Bi2O2BrCl (Imma) by PBE+D3(BJ) => volume 20 Å³/atom
Pt2Mo-type VNi2 (Immm), (110) surface, 10.2 Å film by DFT-LDA => work function 5.1 eV
SiGe3N4O2 (P1) by MACE-MPA-0+D3(BJ) (machine-learned potential) => transverse speed of sound in a polycrystal 3.838 km/s, elastic Debye temperature 532.9 K
Ta2Si (I4/mcm) by r2SCAN meta-GGA => density of states within about 0.2 eV of the Fermi level 0.515 states/eV per atom
rocksalt ZrN(110) slab, film 8.1 angstroms in thickness by DFT-LDA (remark: doubtful: it includes the strain energy of another functional's geometry) => surface energy 3.1 J/m2
Tl6NbAsSe8 (P-43m) by GGA-PBE => volume 32 Å³/atom
TaCo2Al (P4/mmm), (110) surface, 7.9 Å film by GGA-PBEsol => surface energy 2.6 J/m2
Cu2Cd3Sn3O8 (C2), Al incorporated on the Sn sublattice (Al_Sn) (site 2 of 2), sublattice concentration 1/6 by PBE+D3(BJ) (remark: doubtful: it includes the strain energy of another functional's geometry) => substitution energy -2.5 eV
ordered MoS1.75Se0.25 (P3m1), Sb incorporated on the Mo sublattice (Sb_Mo) (site 3 of 4), sublattice concentration 1/16 by PBE+D3(BJ) (remark: doubtful) => net spin moment of the cell 0.378 μB, largest spin moment on one atom 0.056 μB
fcc Ac(110) slab, film 9.8 angstroms in thickness by DFT-LDA (remark: doubtful) => density of states within about 0.2 eV of the Fermi level 1.938 states/eV per atom
Zn2SeTe (R3m), (11-20) surface, 6.3 Å film by HSE06@PBE => calculated smallest direct gap 2.543 eV [measured: bulk ZnSe0.5Te0.5 (alloy, F-43m): band gap 2.12 eV]
Cs2PtC2 (P-3m1), (11-20) surface, 8.4 Å film by HSE06@PBE => calculated smallest direct gap 1.648 eV
ScGaSi2O7 (C2) by HSEsol => calculated band gap 6.0 eV
WSiC2 (P63mc), Ga incorporated on the Si sublattice (Ga_Si), dopant: Ga, 12.5% by GGA-PBE => lattice constant a 3.134 Å, lattice constant c 11.25 Å, mean distance from the doped site to its 4 nearest neighbours 2.075 Å, change in volume per atom 1.530 %
B1 YN(001) slab, film 7.3 angstroms in thickness by HSE06@PBE => calculated band gap 1.5 eV [measured: bulk YN (Fm-3m): band gap 1.5 eV]
Mg6SbAs3 (Cm), neutral Mg vacancy (site 1 of 6), 30-atom cell by HSE06 hybrid DFT => calculated widest gap near the Fermi level 1.201 eV, calculated gap between filled and empty levels 0.000 eV, largest spin moment on one atom 0.000 μB
TiMo4 (Fmmm), (010) surface, 9.0 Å film by GGA-PBE => density of states within about 0.2 eV of the Fermi level 1.013 states/eV per atom
ordered Mg0.5Zn0.5Se(11-20) slab (R3m), film 4.1 angstroms in thickness by HSE06@PBE => electron affinity 3.2 eV
ordered Mg0.5Zn0.5O (R-3m), neutral vacancy on the Mg sublattice (V_Mg), 28-atom supercell, elemental reference states by GGA-PBE (remark: doubtful: it includes the strain energy of another functional's geometry) => formation energy 6.9 eV
ZnCd2Se2Te(11-20) slab (P3m1), film 6.6 angstroms in thickness by GGA-PBE => electron affinity 4.0 eV
Fe4CoNi2 (R-3m) by PET-OMat-S (machine-learned potential) => shear modulus (Hill average) 47.88 GPa, Young's modulus (Hill average) 131.1 GPa, elastic constant C11 284.8 GPa, elastic constant C12 129.5 GPa, elastic constant C13 83.93 GPa, elastic constant C33 332.1 GPa
α-GeSe (Pnma), sheet, 4 layers by r2SCAN meta-GGA => electron affinity 3.7 eV [measured: GeSe (Pnma): electron affinity 4.27 eV (ionisation energy less the band gap)]
Zr2N(100) slab (P42/mnm), film 10.7 angstroms in thickness by GGA-PBE => calculated band gap 0.0 eV
MoW2Se3Te3, ultrathin sheet by r2SCAN meta-GGA (remark: doubtful) => electron affinity 4.2 eV